{"formula": "ordered Sn0.25Si0.25Ge0.5", "sg": "I-42d", "case": "biaxial ε∥ = -3%, (001) plane", "xc": "PET-OMAD-S (machine-learned potential)", "cell volume per atom [Å3/atom]": 23.8}
{"formula": "sulvanite Cu3NbS4", "sg": "P-43m", "xc": "DFT-PBEsol", "remark": "without LO-TO splitting", "highest optical phonon frequency at Γ [1/cm]": 431, "measured": "highest zone-centre phonon = 440 cm⁻¹ (infrared reflectivity)"}
{"formula": "Hf2ZrNbSe8", "sg": "P-3m1", "case": "in the unit cell of Hf2ZrNbS8", "xc": "rev-vdW-DF2", "density of states N(E) averaged over approximately EF ± 0.4 eV [states/eV per atom]": 0.297}
{"formula": "BiNbSe4", "sg": "P-6m2", "case": "-1.2% biaxial strain in the (0001) plane", "xc": "PBE+D3(BJ)", "relative change in the (0001) interplanar spacing [%]": 1.048}
{"formula": "Ti3Sn", "sg": "Pm-3m", "case": "uniaxial strain ∥ [001]: -1.5%", "xc": "DFT-PBEsol", "cell volume per atom [Å3/atom]": 17.3}
{"formula": "Y3Co3As4", "sg": "I-43d", "xc": "DFT-PBE", "cell volume per atom [Å3/atom]": 18.5}
{"formula": "Li2NbBiO6", "sg": "R3", "case": "-2.4% [1-100] uniaxial strain, lateral dimensions fixed", "xc": "DFT-PBEsol", "strain-induced change in total energy [meV per atom]": 4.071, "longitudinal stress in uniaxial tension (+) or compression (−) [GPa]": -4.139}
{"formula": "NiVAsO6", "sg": "Cc", "xc": "hybrid DFT (HSE06)", "computed band gap [eV]": 3.48}